First-principles data

Zn2Ba2Sb2O (P63/mmc)
functional: r²SCAN+rVV10
lattice thermal conductivity along a at 300 K by the Boltzmann equation in r2SCAN: 3.62 W/(m K)
lattice thermal conductivity along b at 300 K by the Boltzmann equation in r2SCAN: 3.62 W/(m K)
lattice thermal conductivity along c at 300 K by the Boltzmann equation in r2SCAN: 2.79 W/(m K)
free path beyond which half of the heat is carried at 300 K by the Boltzmann equation in r2SCAN: 20.7 nm
mean lattice thermal conductivity with one isotope of each element at 300 K by the Boltzmann equation in r2SCAN: 3.39 W/(m K)
share of the heat-carrying phonons' scattering that is by four-phonon collisions at 300 K by the Boltzmann equation in r2SCAN: 6.8 %

TeSe5 (C2)
functional: r²SCAN+rVV10
calculated Kane energy of the transition across the least direct gap: 1.53 eV
calculated height of the onset of absorption above the band gap: 0.13 eV

NbTa3B (Cmcm)
functional: r²SCAN+rVV10
shear modulus: 104 GPa
Young's modulus: 269 GPa

Bi2MnSc6 (P-62m)
functional: DFT-PBEsol
net magnetic moment: 0.0 μB per atom

NaInSn2 (P212121), (001) surface
functional: DFT (r2SCAN)
surface energy: 0.4 J/m²

Hg3P8 (P-3m1)
functional: HSE06 with spin-orbit coupling
calculated band gap: 1.3 eV

quicklime (Pm-3m)
functional: r²SCAN+rVV10
volume: 12 Å³ per atom
experiment: CaO (Fm-3m): volume = 13.92 Å³/atom (298 K, diffraction)

In5AgSe8 (P-42m)
functional: r²SCAN+rVV10
shear modulus: 15 GPa
Young's modulus: 40 GPa

GaTa4Te4Se4 (F-43m)
functional: DFT (r2SCAN)
spin polarisation of the current, negative for the minority spin: 36 %
lowest plasma frequency of any direction: 0.55 eV
highest plasma frequency of any direction: 0.55 eV
resistivity times mean free path: 133.9 10⁻¹⁶ Ω m²
resistivity times mean free path, along the best axis: 133.9 10⁻¹⁶ Ω m²
resistivity times mean free path, along the worst axis: 133.9 10⁻¹⁶ Ω m²

AlInLi2Te4 (I-4)
functional: HSE06+D3
net magnetic moment: 0.0 μB per atom

Ga2Ti5N3 (R-3m)
functional: DFT (r2SCAN)
net magnetic moment: 0.0 μB per atom

GaCdCuS3 (C2221), temperature: 300
functional: Boltzmann equation in r²SCAN
mean lattice thermal conductivity in r2SCAN at 300 K: 5.4 W/(m K)
lattice thermal conductivity in its worst direction at 300 K by the Boltzmann equation in r2SCAN: 4.13 W/(m K)
ratio of the best direction's lattice thermal conductivity to the worst's at 300 K by the Boltzmann equation in r2SCAN: 1.49
mean width of the phonons, as a share of their frequency, at 300 K by the Boltzmann equation in r2SCAN: 2.43 %
share of the lattice thermal conductivity that is tunnelling between modes at 300 K by the Boltzmann equation in r2SCAN: 2.55 %

NiGa2Se4 (P-3m1)
functional: DFT (r2SCAN)
volume: 23 Å³ per atom

AuRbS3 (C2/c)
functional: strained cells' levels (r²SCAN, without spin-orbit coupling)
holes' deformation potential: 0.7 eV

Ga4Ti6N (C2221)
functional: DFT (r2SCAN)
formation energy: -0.7 eV per atom

lead(IV) sulfide (Fd-3m)
functional: hybrid DFT (HSE06)
calculated band gap: 1.0 eV

CaAgVO4 (Pnma)
functional: DFT (r2SCAN)
lattice thermal conductivity in its best direction at 300 K by the Boltzmann equation in r2SCAN: 2.28 W/(m K)

SnHfSc (P63/mmc), (11-20) surface plane
functional: DFT-PBEsol
work function: 3.9 eV

W4Hf9Se (P63/mmc)
functional: DFT (r2SCAN)
formation energy: -0.3 eV per atom

wurtzite aluminum nitride
functional: HSE06+D3
net magnetic moment: 0.0 μB per atom

La3Au3Sb4 (I-43d)
functional: perturbation theory (r²SCAN)
electronic permittivity, as AMSET was given it: 22.7

Ba2ScSbO6 (Fm-3m)
functional: hybrid DFT (HSE06)
calculated least direct gap: 5.40 eV
experiment: band gap = 4.2 eV (powder, diffuse reflectance)

Al3Ni2La (Cmcm)
functional: DFT (r2SCAN)
formation energy: -0.7 eV per atom

thallous selenide (P-3m1)
functional: HSEsol
formation energy: -0.4 eV per atom
experiment: Tl2Se (phase not stated): formation enthalpy = -94.1 kJ/mol (298.15 K)